First-principles data

Lu2HoN3 (P-3m1); r2SCAN; volume per atom 13.6 Å³ per atom
zirconium pyrophosphate (ZrP2O7) (P21/c); r2SCAN; volume per atom 15.0 Å³ per atom [experimental value: ZrP2O7 (Pbca): volume = 14.01 Å³/atom (diffraction)]